{"formula": "tetragonal BaTiO3", "sg": "P4mm", "case": "Ru on Ba's site, in the growth that favours it most", "xc": "r2SCAN with HSE06 band edges", "remark": "further charges may be stable; By its imaginary polar vibration the perfect crystal would distort at 0 K, and these numbers are for the undistorted form", "formation energy with Fermi level in mid gap [eV]": 1.96}
{"formula": "Pt(111)", "case": "Pt-terminated, with Pt beneath", "xc": "r²SCAN", "work function [eV]": 5.75, "lab value": "work function 5.7 eV (fcc, (111) face)"}
{"formula": "orthorhombic Y2Mo3O12", "sg": "Pba2", "case": "Zr replacing Y, site 4c at 0.19 0.5 0.47", "xc": "r2SCAN with HSE06 band edges", "remark": "further charges may be stable", "unpaired electrons (charge +1)": 0.00, "unpaired electrons (charge 0)": 1}
{"formula": "orthorhombic MgZnSe2", "sg": "Pmn21", "case": "vacant Se site, site 2a at 0 0.38 0.26, in the growth that favours it most", "xc": "r2SCAN+rVV10 with HSE06 band edges", "remark": "further charges may be stable", "formation energy with Fermi level at valence band top (charge +2) [eV]": -0.67, "formation energy with Fermi level at valence band top (charge +1) [eV]": 1.18, "formation energy with Fermi level at valence band top (charge 0) [eV]": 2.44, "formation energy with Fermi level at valence band top (charge -1) [eV]": 5.20, "formation energy with Fermi level at valence band top (charge -2) [eV]": 7.95}
{"formula": "trigonal Nb10Si6C(0001)", "sg": "P-31m", "case": "Nb3Si3-terminated, with Nb2C beneath", "xc": "r²SCAN", "work function [eV]": 4.29}
{"formula": "BaV2TeO8", "sg": "P21/c", "case": "O vacancy, site 4e at 0.37 0.54 0.95", "xc": "r2SCAN with HSE06 band edges", "remark": "further charges may be stable", "emission width at 300 K (hole capture at charge +1) [eV]": 0.59}
{"formula": "LaPd2Ge2", "sg": "I4/mmm", "case": "(103) surface, ending in Pd over Ge", "xc": "r²SCAN", "tensile surface stress averaged over directions [N/m]": 0.8}
{"formula": "Na2CuV2O4F6·2H2O", "sg": "P21/c", "case": "(21-1) surface, ending in O2F2 over OFH, from the bulk band edges", "xc": "HSE06", "electron affinity [eV]": 4.30}